{"formula": "tetragonal Sr2AlTaO6", "sg": "P4/mmm", "case": "P4/mmm chemical order, 33% hetero-pairs", "xc": "HSE", "volume [Å³/atom]": 12.0}
{"formula": "Pt5NiGe3", "sg": "Amm2", "case": "at 9 GPa", "xc": "r²SCAN", "volume [Å³/atom]": 14.3}
{"formula": "tetragonal Ti3RuZn2", "sg": "P4/mmm", "case": "+3% uniaxial strain parallel to [001]", "xc": "r²SCAN", "volume [Å³/atom]": 15.1}
{"formula": "Pd3TaTeSe7", "sg": "Pm", "case": "+2.4% uniaxial strain along [001]", "xc": "rVV10", "volume [Å³/atom]": 23.1}
{"formula": "trigonal SnP", "sg": "P-3m1", "xc": "rev-vdW-DF2", "volume [Å³/atom]": 25.3}
{"formula": "monoclinic Zn3Hg5Se4Te4", "sg": "Cm", "case": "Cm chemical order, 58% hetero-pairs", "xc": "PET-MAD-S 1.6 (machine-learned potential)", "volume [Å³/atom]": 29.8}
{"formula": "Cd5SeTe4", "sg": "I-4", "xc": "GGA-PBEsol", "volume [Å³/atom]": 32.9}
{"formula": "orthorhombic KNa4Cl5", "sg": "Immm", "xc": "vdW-DF-cx", "volume [Å³/atom]": 24.7}
{"formula": "Zr5NbC5", "sg": "C2/m", "xc": "r²SCAN", "volume [Å³/atom]": 13.8}
{"formula": "orthorhombic Zr3NiO", "sg": "Cmcm", "case": "+0.75% isotropic strain within the (010) plane", "xc": "MACE-MPA-0 (machine-learned potential)", "volume [Å³/atom]": 16.6}
{"formula": "cadmium dolomite (CdMgC2O6)", "xc": "GGA-PBEsol", "volume [Å³/atom]": 10.3, "experiment": "volume = 10.30 Å³/atom (diffraction)"}
{"formula": "monoclinic HfTi3Al8", "sg": "Cm", "xc": "PET-OMat-S (machine-learned potential)", "volume [Å³/atom]": 16.4}
{"formula": "monoclinic Co3IrNi2", "sg": "P2/m", "xc": "PET-OMat-S (machine-learned potential)", "volume [Å³/atom]": 11.6}
{"formula": "monoclinic Ta2SnO6", "sg": "C2/c", "case": "external pressure of 20 GPa", "xc": "GGA-PBEsol", "volume [Å³/atom]": 10.5, "experiment": "Ta2SnO6 (Cc) at ambient pressure: volume = 12.85 Å³/atom (diffraction)"}
{"formula": "orthorhombic RuPtNi4Si6", "sg": "Pmm2", "xc": "OFR2", "volume [Å³/atom]": 12.2}
{"formula": "Sr2Pd2Ag", "sg": "C2/c", "xc": "r²SCAN", "volume [Å³/atom]": 24.4}
{"formula": "rhombohedral Sn2C3", "sg": "R3m", "case": "external pressure of 2 GPa", "xc": "MACE-MPA-0 (machine-learned potential)", "volume [Å³/atom]": 13.7}
{"formula": "trigonal PbSn2S3", "sg": "P-3m1", "xc": "PET-OMat-S (machine-learned potential)", "volume [Å³/atom]": 25.7}
{"formula": "monoclinic C3H9ClPb", "sg": "P21/m", "case": "external pressure of 4 GPa", "xc": "HSE06+D3", "volume [Å³/atom]": 9.3}
{"formula": "CH6N4O4", "sg": "P21/c", "case": "at 2 GPa", "xc": "rVV10", "volume [Å³/atom]": 8.1, "experiment": "CH6N4O4 (P21/c) at ambient pressure: volume = 9.09 Å³/atom (296 K, diffraction)"}
{"formula": "tetragonal GdSc2ZnN", "sg": "P4/mmm", "xc": "HSE", "volume [Å³/atom]": 18.9}
{"formula": "monoclinic CuNb13O33", "sg": "C2/m", "case": "+4.5% isotropic strain within the (100) plane", "xc": "GGA-PBEsol", "volume [Å³/atom]": 14.9, "experiment": "unstrained CuNb13O33 (C2/m): volume = 14.04 Å³/atom (294 K, diffraction)"}
{"formula": "MoFeIrGe", "sg": "R3m", "xc": "r²SCAN", "volume [Å³/atom]": 13.9}
{"formula": "monoclinic KNa2Ag3O6", "sg": "C2/m", "xc": "GGA-PBEsol", "volume [Å³/atom]": 13.9}